Relaxed structures from a DFT study of Sn on Nb's site in Nb2O5 (C2/c)

They can include metastable forms and reference structures, such as a clean host or a free molecule. Learned potentials proposed many of the starting structures, and made any amorphous part.

A periodic cell (Nb19O50Sn, charge +1), relaxed in r2SCAN with forces of up to 0.15 eV/Å left:
70
Lattice="6.3972 -7.3394 0.0298 -7.8231 -2.4465 5.3619 -4.9713 -7.3394 -5.4214" pbc="T T T"
Nb -0.671 -13.611 -4.054
Nb -3.517 -11.042 -4.105
O -5.363 -7.008 -3.996
Sn -3.549 -6.169 -3.904
O -1.769 -10.115 -3.375
O -1.741 -15.008 -3.335
O -4.27 -9.528 -2.912
O 2.084 -11.912 -2.834
O -0.669 -12.43 -2.618
O -7.092 -10.037 -2.541
O -0.719 -7.576 -2.515
O -3.252 -11.915 -2.079
O 3.171 -9.404 -1.978
O -3.248 -6.984 -1.991
O -6.048 -12.591 -1.475
Nb -4.263 -13.358 -1.379
Nb -1.376 -10.974 -1.406
Nb -4.27 -8.56 -1.371
Nb -7.828 -8.534 -1.362
Nb 2.154 -10.951 -1.305
O 0.361 -10.208 -1.285
O -6.064 -7.796 -1.336
Nb 2.161 -6.062 -1.33
Nb -1.404 -6.05 -1.322
O 0.383 -5.323 -1.325
O -8.842 -11.967 -0.696
O -2.466 -9.458 -0.727
O 4.01 -6.926 -0.662
O -2.449 -4.519 -0.673
O -2.669 -14.45 -0.635
O -5.646 -14.865 -0.211
O -4.989 -10.079 -0.195
O -4.974 -5.157 -0.177
O 1.389 -2.707 -0.199
O 1.483 -7.548 -0.107
O -7.032 -14.485 0.011
O -1.482 -12.039 0.092
O -7.788 -9.535 0.151
O -1.412 -7.076 0.169
O -1.411 -2.151 0.169
O -10.335 -10.127 0.569
O 2.651 -5.124 0.626
O -4.014 -12.638 0.67
O -3.947 -7.707 0.666
O -3.926 -2.787 0.704
O -6.796 -11.769 1.339
Nb -5.017 -11.069 1.341
Nb -8.584 -11.006 1.322
O -0.363 -9.362 1.301
Nb -2.169 -8.64 1.306
O -6.785 -6.902 1.289
Nb -8.572 -6.157 1.304
Nb -5.008 -6.181 1.324
O -0.33 -4.438 1.316
Nb -2.099 -3.666 1.333
Nb 1.385 -8.62 1.383
O -3.18 -10.169 1.99
O -9.589 -7.692 1.987
O -3.112 -5.256 2.011
O -5.687 -9.516 2.513
O -5.657 -4.657 2.513
O 0.67 -7.119 2.578
O -2.122 -7.624 2.813
O -8.53 -5.163 2.83
O -4.64 -2.114 3.341
O -4.608 -6.988 3.358
Nb -2.82 -6.011 3.894
Nb -2.848 -10.958 4.012
O -1.065 -10.225 3.988
Nb -5.7 -3.614 4.031

A periodic cell (Nb47O120Sn, charge +1), relaxed in r2SCAN:
168
Lattice="-12.7944 0 -0.0595 -3.5454 7.3394 -10.813 -3.5454 -7.3394 -10.813" pbc="T T T"
O -17.438 -0.334 -21.054
O -7.494 0.325 -20.213
O -10.25 -0.37 -19.599
O -12.78 0.284 -19.146
O -15.666 -0.255 -18.793
O -11.765 -2.084 -18.271
O -18.169 0.363 -18.257
Nb -9.952 -1.198 -17.568
Nb -6.392 -1.212 -17.564
Nb -16.323 1.303 -17.613
Nb -12.756 1.277 -17.616
O -14.551 2.016 -17.628
O -8.174 -0.47 -17.54
O -17.373 -2.086 -16.962
O -17.369 2.818 -16.96
O -10.984 0.349 -16.938
O -13.515 -0.27 -16.48
O -7.094 -2.74 -16.395
O -7.1 2.176 -16.401
O -16.326 0.3 -16.084
O -9.935 2.696 -16.089
O -9.94 -2.178 -16.031
O -12.465 -2.798 -15.573
O -12.465 2.086 -15.569
O -6.064 -0.366 -15.525
O -15.269 -1.983 -14.955
Nb -17.035 -1.218 -14.951
O -8.886 -4.456 -14.882
Nb -10.678 -3.718 -14.894
Nb -7.111 -3.749 -14.875
Nb -13.487 -1.245 -14.947
O -8.88 0.457 -14.873
Nb -10.663 1.198 -14.897
Nb -7.095 1.182 -14.88
O -15.278 2.895 -14.922
Nb -17.058 3.629 -14.915
Nb -13.496 3.635 -14.911
O -5.243 -2.82 -14.198
O -11.687 -0.367 -14.24
O -5.289 2.086 -14.206
O -11.685 4.527 -14.244
O -14.205 0.277 -13.763
O -14.233 -4.644 -13.712
O -7.774 -2.185 -13.707
O -7.807 2.721 -13.709
O -14.208 5.153 -13.745
O -17.036 -5.173 -13.451
O -10.671 -2.73 -13.359
O -17.042 -0.263 -13.404
O -10.654 2.174 -13.362
O -17.051 4.611 -13.377
O -13.205 -2.093 -12.897
O -13.176 2.799 -12.868
O -6.741 -4.538 -12.843
O -6.767 0.345 -12.829
O -6.788 5.264 -12.824
Nb -4.933 -3.565 -12.319
O -15.992 -2.803 -12.324
Nb -11.381 -6.102 -12.211
Nb -7.807 -6.06 -12.173
O -9.601 -5.338 -12.188
Nb -14.197 -3.575 -12.235
Nb -11.358 -1.161 -12.223
Nb -7.797 -1.185 -12.177
O -9.578 -0.453 -12.194
Nb -14.2 1.26 -12.224
Nb -4.978 1.279 -12.167
O -15.985 1.991 -12.221
Nb -11.385 3.719 -12.192
Nb -7.81 3.713 -12.18
O -9.594 4.439 -12.181
Nb -14.223 6.163 -12.211
Nb -4.982 6.151 -12.169
O -12.393 0.354 -11.56
O -12.59 -4.647 -11.5
O -5.987 -2.177 -11.487
O -6.005 2.809 -11.51
O -12.41 5.254 -11.547
O -15.583 -5.07 -11.05
O -14.909 -0.288 -11.059
O -14.935 4.609 -11.055
O -8.542 -2.71 -11.029
O -8.522 2.164 -11.02
O -8.477 7.111 -10.976
O -4.185 -4.711 -10.777
O -11.343 -7.058 -10.673
O -11.418 -2.214 -10.723
O -11.371 2.72 -10.667
O -4.967 0.263 -10.648
O -4.992 5.171 -10.633
O -7.315 -5.137 -10.214
O -13.935 -2.85 -10.186
O -7.478 -0.369 -10.154
O -13.892 2.078 -10.178
O -7.51 4.534 -10.13
Nb -5.655 -6.278 -9.475
O -10.294 -4.438 -9.532
Nb -12.091 -3.718 -9.517
Nb -8.501 -3.712 -9.506
O -3.901 -1.994 -9.466
Nb -14.914 -1.267 -9.519
Nb -5.678 -1.247 -9.454
O -10.3 0.446 -9.508
Nb -12.086 1.179 -9.505
Nb -8.515 1.173 -9.491
O -3.917 2.901 -9.467
Nb -14.92 3.614 -9.529
Nb -5.701 3.629 -9.464
O -10.341 5.373 -9.524
Nb -12.157 6.103 -9.516
Nb -8.567 6.052 -9.475
Sn -14.929 -6.172 -9.357
O -13.104 -0.373 -8.864
O -13.126 4.536 -8.855
O -13.132 -5.248 -8.843
O -6.713 -2.781 -8.819
O -6.716 2.081 -8.82
O -2.894 -4.576 -8.265
O -9.226 -2.179 -8.348
O -2.843 0.279 -8.309
O -9.24 2.714 -8.332
O -2.845 5.159 -8.291
O -5.655 -5.123 -8.027
O -12.082 -2.736 -7.987
O -12.083 2.163 -7.974
O -5.661 -0.272 -7.922
O -5.692 4.607 -7.922
O -8.2 -4.537 -7.478
O -14.595 -2.076 -7.478
O -8.197 0.35 -7.453
O -14.607 2.803 -7.48
Nb -6.375 -3.65 -6.814
Nb -12.793 -1.188 -6.812
Nb -9.215 -1.202 -6.805
O -11.003 -0.474 -6.819
Nb -6.409 1.266 -6.77
Nb -2.84 1.264 -6.774
O -4.622 1.993 -6.768
Nb -12.805 3.709 -6.813
Nb -9.241 3.702 -6.799
O -11.019 4.438 -6.819
Nb -2.836 -3.601 -6.744
O -4.619 -2.87 -6.743
O -13.822 0.356 -6.171
O -7.421 -2.108 -6.126
O -7.432 2.809 -6.122
O -9.951 -2.73 -5.639
O -3.551 -0.276 -5.599
O -9.956 2.18 -5.623
O -12.793 -2.171 -5.275
O -12.791 2.712 -5.292
O -6.4 0.276 -5.24
O -8.92 -0.36 -4.763
O -2.522 -2.802 -4.7
O -2.523 2.077 -4.729
O -5.336 -1.988 -4.056
Nb -7.122 -1.278 -4.092
Nb -3.55 -1.259 -4.064
O -11.725 0.425 -4.13
Nb -13.507 1.147 -4.146
Nb -9.949 1.169 -4.1
O -1.747 -0.371 -3.397
O -8.159 2.091 -3.423
O -4.258 0.284 -2.886
O -7.126 -0.278 -2.55
O -9.642 0.347 -2.079
O -12.454 -0.451 -1.429
O -2.411 0.408 -0.693

A periodic cell (Nb19O50Sn, charge +1), relaxed in HSE06 with forces of up to 0.26 eV/Å left:
70
Lattice="6.3972 -7.3394 0.0298 -7.8231 -2.4465 5.3619 -4.9713 -7.3394 -5.4214" pbc="T T T"
Nb -3.497 -11.034 -4.084
Nb -0.7 -13.605 -4.046
O -5.41 -6.95 -3.978
Sn -3.559 -6.176 -3.891
O -1.753 -10.098 -3.376
O -1.74 -14.997 -3.324
O -4.235 -9.539 -2.84
O 2.103 -11.938 -2.745
O -0.72 -12.435 -2.648
O -7.127 -10.024 -2.617
O -0.761 -7.559 -2.593
O -3.268 -11.934 -2.083
O 3.165 -9.437 -1.984
O -3.263 -7.015 -2.004
O -6.036 -12.648 -1.498
Nb -4.24 -13.364 -1.379
Nb -1.387 -10.989 -1.412
Nb -7.847 -8.545 -1.386
Nb 2.168 -10.958 -1.278
O 0.359 -10.311 -1.284
Nb -4.258 -8.573 -1.349
O -6.069 -7.91 -1.336
Nb -1.411 -6.055 -1.346
Nb 2.182 -6.064 -1.307
O 0.383 -5.425 -1.327
O -8.8 -12.001 -0.704
O -2.459 -9.483 -0.719
O -2.44 -4.544 -0.673
O -2.642 -14.441 -0.646
O 4.008 -6.96 -0.641
O -5.643 -14.836 -0.17
O -4.955 -10.063 -0.123
O 1.509 -7.545 -0.053
O -4.933 -5.144 -0.089
O 1.448 -2.696 -0.129
O -7.038 -14.499 -0.042
O -1.509 -12.037 0.041
O -7.842 -9.552 0.074
O -1.451 -7.083 0.087
O -1.444 -2.166 0.097
O -10.334 -10.131 0.558
O 2.606 -5.131 0.637
O -4.017 -12.605 0.655
O -3.955 -7.682 0.667
O -3.933 -2.758 0.694
O -6.783 -11.661 1.345
Nb -8.594 -11.005 1.303
O -0.361 -9.255 1.302
Nb -2.183 -8.627 1.289
O -6.786 -6.803 1.294
Nb -8.59 -6.144 1.281
O -0.329 -4.321 1.311
Nb -2.109 -3.655 1.312
Nb -4.998 -11.058 1.358
Nb 1.397 -8.605 1.39
Nb -5.002 -6.179 1.351
O -3.169 -10.13 2.003
O -9.592 -7.66 1.973
O -3.093 -5.231 2.028
O -5.641 -9.525 2.589
O 0.71 -7.112 2.623
O -5.62 -4.678 2.584
O -2.132 -7.599 2.734
O -8.58 -5.147 2.755
O -4.66 -2.136 3.34
O -4.592 -7.019 3.371
Nb -2.8 -5.994 3.861
Nb -2.869 -10.961 3.999
O -1.066 -10.335 3.994
Nb -5.692 -3.623 4.041

A periodic cell (Nb19O50Sn, charge +1), relaxed in DD-RSH-CAM with forces of up to 0.20 eV/Å left:
70
Lattice="6.3972 -7.3394 0.0298 -7.8231 -2.4465 5.3619 -4.9713 -7.3394 -5.4214" pbc="T T T"
Nb -3.49 -11.026 -4.073
Nb -0.707 -13.605 -4.042
O -5.421 -6.925 -3.967
Sn -3.565 -6.173 -3.884
O -1.749 -10.09 -3.374
O -1.739 -14.992 -3.317
O -4.221 -9.547 -2.819
O -0.74 -12.433 -2.659
O 2.112 -11.951 -2.721
O -7.143 -10.018 -2.638
O -0.779 -7.551 -2.618
O -3.271 -11.942 -2.089
O 3.163 -9.449 -1.99
O -3.268 -7.025 -2.018
O -6.027 -12.671 -1.51
Nb -4.232 -13.366 -1.379
Nb -1.388 -10.995 -1.416
Nb -7.852 -8.554 -1.397
Nb -1.414 -6.063 -1.358
Nb 2.173 -10.968 -1.27
O 0.36 -10.35 -1.282
Nb -4.255 -8.58 -1.343
O -6.072 -7.952 -1.337
Nb 2.187 -6.07 -1.295
O 0.382 -5.464 -1.328
O -8.784 -12.013 -0.703
O -2.458 -9.491 -0.714
O -2.437 -4.553 -0.671
O -2.635 -14.439 -0.645
O 4.008 -6.97 -0.63
O -5.644 -14.828 -0.148
O -7.029 -14.504 -0.057
O -4.939 -10.053 -0.101
O -4.913 -5.137 -0.061
O 1.474 -2.691 -0.109
O -1.525 -12.039 0.024
O 1.524 -7.541 -0.033
O -7.866 -9.56 0.052
O -1.47 -7.09 0.061
O -1.46 -2.172 0.075
O -4.019 -12.594 0.646
O -10.337 -10.126 0.554
O 2.594 -5.132 0.637
O -3.958 -7.673 0.663
O -3.935 -2.747 0.688
O -6.78 -11.618 1.347
Nb -8.597 -10.999 1.294
O -0.363 -9.217 1.299
Nb -2.189 -8.617 1.28
O -6.787 -6.765 1.295
Nb -8.598 -6.138 1.27
O -0.327 -4.277 1.31
Nb -2.11 -3.647 1.303
Nb -4.994 -11.049 1.366
Nb 1.397 -8.601 1.396
Nb -5.003 -6.173 1.361
O -3.166 -10.115 2.011
O -9.598 -7.65 1.969
O -3.085 -5.221 2.037
O -5.619 -9.531 2.614
O 0.726 -7.118 2.639
O -5.603 -4.688 2.607
O -2.138 -7.588 2.713
O -8.603 -5.14 2.729
O -4.665 -2.145 3.337
O -4.586 -7.029 3.373
Nb -2.79 -5.994 3.849
Nb -2.876 -10.967 3.991
O -1.067 -10.378 3.993
Nb -5.692 -3.631 4.049
